DFT results

PBEsol predicts that MnFe5 [P-3m1] (+1.5% biaxial strain in the (0001) plane, other dimensions held) has a mean nearest-neighbor separation of 2.402 angstrom, a shortest Mn–neighbor distance in the first coordination shell of 2.408 angstrom and a distance from Mn to its farthest first-shell neighbor of 2.440 angstrom.
PBEsol gives CuO (copper oxide) [P42/mmc] (biaxial ε∥ = -1.2%, (001) plane) a density of states N(E) averaged over approximately EF ± 0.2 eV of 0.552 states/eV per atom, a mean magnitude of the group velocity on the Fermi surface of 3.038 10⁵ m/s, an E(ε) − E(0) of 2.168 meV/atom and a ⟨σ∥⟩ (tension positive) of -2.370 GPa.
PBE predicts that Ti2CrN3 (titanium chromium nitride) [C2/c] has a density of states N(E) averaged over approximately EF ± 0.4 eV of 0.462 states/eV per atom, a DOS spin polarization near EF of 8.57 % and a largest on-site spin moment of 2.408 Bohr magnetons.
r2SCAN predicts that TaGe2 (tantalum germanide) [P6222] (uniaxial [0001] strain of -0.5%) has a ⟨ε⊥⟩ of 0.096 %.
LDA gives WMn intermetallic [Cmmm] (shear strain of +3.38% between the [100] and [001] directions) a magnetization M of 0.6 μB per atom.
PBEsol gives BaCaSb4 (barium calcium antimonide) [Pm] (biaxial ε∥ = -0.8%, (001) plane) a density of states N(E) averaged over approximately EF ± 0.2 eV of 0.261 states/eV per atom, an E(ε) − E(0) of 0.709 meV/atom and a ⟨σ∥⟩ (tension positive) of -0.531 GPa.
r2SCAN+D3(BJ) gives Al2 As1 P1 [P-4m2] a calculated min. direct gap of 1.797 eV.
revPBE gives rock-salt ZrN [Fm-3m] a density of states N(E) averaged over approximately EF ± 0.2 eV of 0.341 states/eV per atom and a mean magnitude of the group velocity on the Fermi surface of 10.05 10⁵ m/s.
PBEsol predicts that CoNiGeSi [Pmm2] has a density of states N(E) averaged over approximately EF ± 0.4 eV of 0.443 states/eV per atom, a DOS spin polarization near EF of -26.66 % and a largest on-site spin moment of 0.498 Bohr magnetons.
HSE06@PBE predicts that Ta2O5 (tantalum oxide) [Cmmm] (under biaxial strain of -1.5% in the (010) plane, other dimensions fixed) has a calculated min. direct gap of 4.703 eV. Measurements on unstrained Ta2O5 (Amm2) find a band gap of 4.0 eV (powder, diffuse reflectance).
SevenNet-0 (machine-learned potential) predicts that Br1 I1 Na6 O2 [P4/mmm] has an E_f of -1.4 eV/atom.
AM05 gives Bi1 Na1 Se1 Te1 [P3m1] an electron effective mass of 0.35 m0.
PBE predicts that F4 Ga4 Mg1 N4 Zn1 [F-43m] has a mass density of 4.811 g/cc, a mean nearest-neighbor separation of 2.001 angstrom, a unit-cell parameter a of 8.842 angstrom and a mean distance between the gallium site and the 3 closest atoms of 1.989 angstrom.
PBEsol gives LiCd2 intermetallic [P6/mmm] a mass density of 6.454 g/cc, a mean nearest-neighbor separation of 2.843 angstrom, a unit-cell parameter a of 4.839 angstrom, a cell length c of 2.941 angstrom and a mean distance between the cadmium site and the 11 closest atoms of 3.019 angstrom.
PET-OMAD-S (machine-learned potential) gives Ta2HfC3 (tantalum hafnium carbide) [Immm] a compression modulus of 283 GPa.
PBE0@PBE predicts that BaSrHf2O6 (barium strontium hafnium oxide) [P4/mmm] has a calculated band-gap energy of 6.1 eV.